Computed values

Formula, Symmetry, System, lab value, Method, Remark, Result
Au₃CuSn₄, P2/m, -, -, PBEsol+D3(BJ), -, density of states within about 0.2 eV of the Fermi level 0.337 states/eV per atom
AlAs₂B₃N₂, P3m1, -, -, GFN1-xTB (tight binding), -, bulk modulus 168 GPa
ordered Ga₀.₇₅Al₀.₂₅P₀.₂₅Sb₀.₇₅, Cm, -, -, GGA-PBE, -, volume 27.5 Å³ per atom
Ga₆NP₃Sb₂, P3m1, -, -, r²SCAN, doubtful, density of states within about 0.4 eV of the Fermi level 0.062 states/eV per atom
ordered Sc₀.₃₇₅In₀.₂₅Al₀.₃₇₅N, Cm, (010) plane strained biaxially by +1.5%, -, SCAN, -, mean electron mass 1.41 electron masses
Co₂Ni₃Si₁₀, Immm, +0.75% [100]/[001] shear strain, -, MS2, -, density of states within about 0.4 eV of the Fermi level 0.166 states/eV per atom
delta′-niobium mononitride, -, relaxed from the NiAs structure type, "NbN (hexagonal epsilon, P63/mmc): shear modulus 201 GPa (ceramic, 300 K, ultrasonic measurements); NbN (ε, hexagonal, P63/mmc): Young's modulus 480 GPa", r²SCAN, -, density of states within about 0.2 eV of the Fermi level 0.296 states/eV per atom; mean Fermi velocity 4.197 10⁵ m/s; shear modulus (Hill average) 176.4 GPa; Young's modulus (Hill average) 447.6 GPa; elastic constant C11 467.6 GPa; elastic constant C12 279.0 GPa
AgMo, P-6m2, -, -, SevenNet-l3i5 (machine-learned potential), -, bulk modulus 173 GPa
ordered W₀.₂₅Mo₀.₇₅SSe, P3m1, (0001) plane strained biaxially by +2.4%, -, GFN1-xTB (tight binding), doubtful: it relaxed to a cell whose proportions differ from the given one's by over 8%, "energy relative to the unstrained cell 11.60 meV/atom; mean in-plane stress, positive in tension 4.021 GPa"
cubic lead hafnium oxide, Pm-3m, under 5 GPa, -, revTPSS, -, Poisson's ratio (Hill average) 0.289; longitudinal speed of sound in a polycrystal 5.590 km/s; transverse speed of sound in a polycrystal 3.045 km/s; elastic Debye temperature 423.6 K
BiN₄O₄Ta₃, Cm, -, -, LDA+U, -, volume 13.9 Å³ per atom
Ag₃Ni₃Sn₂, Pm, (001) plane strained biaxially by +2%, -, PET-OMat-S (machine-learned potential), -, "energy relative to the unstrained cell 5.394 meV/atom; mean in-plane stress, positive in tension 2.333 GPa"